PET-OMat-S (machine-learned potential) run on Ca3Ni8In [R3m], at 20 GPa finished: atomic volume = 13.0 A^3/atom
MACE-MPA-0 (machine-learned potential) run on CaF₂ (calcium fluoride) [Fm-3m, #225], uniaxial [111] strain of +1% finished: atomic volume = 14.2 A^3/atom [expt.: unstrained CaF2 (Fm-3m): volume = 13.59 Å³/atom (298 K, diffraction)]
PET-MAD-S 1.6+D3(BJ) (machine-learned potential) run on rubidium potassium sodium antimonide RbKNaSb [P-3m1, #164] finished: atomic volume = 38.5 A^3/atom
GFN1-xTB (tight binding) run on ordered Hf₀.₂₅Ti₀.₇₅Se₂ [C2/m, #12], ε_biax = +0.75% in the (001) plane (remark: doubtful: it relaxed to a cell whose proportions differ from the given one's by over 8%) finished: atomic volume = 20.6 A^3/atom